Calculations on B1 sodium iodide (uniaxial strain ∥ [111]: -4.5%, transverse dimensions constant) with GW (G₀W₀@LDA) yield a calculated direct band gap of 5.579 eV. In the lab, unstrained NaI (rock salt, Fm-3m) shows a band gap of 5.9 eV (mostly low-temperature values). Calculations on cubic titanium platinum silicide TiPtSi (F-43m, No. 216) (biaxially strained by -2.4% in the (001) plane, cell otherwise fixed) with PBE0 yield a calculated direct band gap of 3.326 eV. With HSE06@PBE, we obtain for an isolated sheet of SnSSe (+1.2% uniaxial strain along the shortest lattice vector) a calculated direct band gap of 2.151 eV. With DFT (PBE), we obtain for titanium dioxide-II (Pbcn, No. 60) (uniaxial strain ∥ [001]: +1.6%) a calculated direct band gap of 2.524 eV. Measurements on unstrained TiO2 (anatase, I41/amd) find a smallest direct gap of 3.5 eV. Calculations on bismuthinite (bismuth sulfide) (biaxially strained by +1.2% in the (001) plane) with HSE06 hybrid DFT yield a calculated direct band gap of 2.027 eV. In the lab, Bi2S3 (Pnma) shows a smallest direct gap of 1.7 eV (electrodeposited film). Calculations on orthorhombic ordered SnS0.5Se0.5 (Pmn21, No. 31) with LAK yield a calculated direct band gap of 1.310 eV. With GW (G₀W₀@PBE), we obtain for YTlO3 (R32) a calculated direct band gap of 1.986 eV. With HSE06@PBE, we obtain for corundum-type gallium oxide (biaxially strained by -1% in the (0001) plane) a calculated direct band gap of 4.291 eV. As measured, unstrained Ga2O3 (corundum, R-3c) has a smallest direct gap of 5.32 eV. With HSE06@PBE, we obtain for matlockite PbFCl a calculated direct band gap of 4.526 eV. When it is measured, the optical gap is 4.59 eV (single crystal, transmission edge). Calculations on CuPt-ordered In2PAs (R3m) (+1.5% biaxial strain in the (10-10) plane) with r2SCAN meta-GGA yield a calculated direct band gap of 0.258 eV. Calculations on rhombohedral ordered CdS0.4Se0.2Te0.4 (R3m, No. 160) (uniaxial strain ∥ [0001]: -2.25%, transverse dimensions constant) with DFT-LDA (remark: doubtful: the gap is so narrow that the bands may be crossed or inverted) yield a calculated direct band gap of 0.084 eV. With MS2, we obtain for an isolated sheet of GeSSe a calculated direct band gap of 1.025 eV. Calculations on SrAl2TiO6 (Imm2) (-1% biaxial strain in the (010) plane) with DFT (PBE) yield a calculated direct band gap of 2.143 eV. Calculations on orthorhombic GeSi2O6 (C222, No. 21) (biaxially strained by +2.25% in the (001) plane) with HSE06@PBE yield a calculated direct band gap of 6.417 eV. With HSE06@PBE, we obtain for zinc-blende aluminum arsenide (uniaxial strain ∥ [001]: +3%) a calculated direct band gap of 2.351 eV. Experiment gives unstrained AlAs (F-43m) a smallest direct gap of 2.9 eV (300 K). Calculations on monoclinic ordered Ba0.5Sr0.5TiO3 (Pm, No. 6) (uniaxial strain ∥ [100]: +3%, transverse dimensions constant) with DFT (PBE) yield a calculated direct band gap of 2.712 eV. Experimentally, Ba0.5Sr0.5TiO3 (alloy, Pm-3m) has a smallest direct gap of 3.96 eV (film, optical transmittance).